Within DFT-LDA, FeMo2O8Rb (P-3m1) is found to have a Fe spin magnetic moment m_s of 0.81 μB. In the lab, FeMo2O8Rb (P-3) shows an ordered moment of 3.9 μB (for Fe, 2 K, neutron diffraction).